formula  symmetry  system  method  atomic volume [Å³/atom]  experimental value
InVSe2  #187  -  PBEsol  21  -
Cu5In  #189  -  vdW-DF3-opt1  13  -
Ag2Au2SnPbO4  #5  -0.5% biaxial strain in the (001) plane  PET-MAD-S 1.6 (machine-learned potential)  17  -
CdInGaSe2Te2  #5  -  r2SCAN+D4  31  -
CaLiZrIn  #216  -  PBEsol  23  -
InTe  R3m  -  optB86b-vdW  36  InTe (Fm-3m): volume = 29.22 Å³/atom (diffraction)
TiSi5C6  P3m1  -  PET-OMAD-S (machine-learned potential)  11  -
Ga2AlN3  #156  -  r2SCAN  11  -
SiSSe  #14  -  r2SCAN+D3(BJ)  25  -
TiAs  #194  at 2.5 GPa  LAK  17  -
ZrAl2  #191  -  PBEsol  18  -
Cs2Mg2PBi  #99  -  PET-MAD-S 1.6 (machine-learned potential)  33  -
SrMgZn2F8  #65  -  PBEsol  13  -
Ti4AuAsN2  #187  -  MACE-MPA-0 (machine-learned potential)  13  -
In4NAs2P  P3m1  -  HSE06  24  -
Y2IrSi  Amm2  +2% uniaxial strain along [001]  HSE06  22  -
Be2SSe  #122  at 5 GPa  r2SCAN  15  -
Cu6MgAl  #187  -  r2SCAN  12  -
As4Se3  #166  at 3 GPa  vdW-DF3-opt1  21  -
ScFeGa5  #123  -  r2SCAN  16  -
HfCu3Se3S  #160  -  PET-MAD-S 1.6 (machine-learned potential)  23  -
Ag2CaSnCl6  R3  -  PBEsol  25  -
NaAsCO  R-3  -  LDA  17  -
SnO2  Pbca  +1.5% biaxial strain in the (001) plane  PBEsol  11  unstrained SnO2 (P42/mnm): volume = 11.91 Å³/atom (diffraction)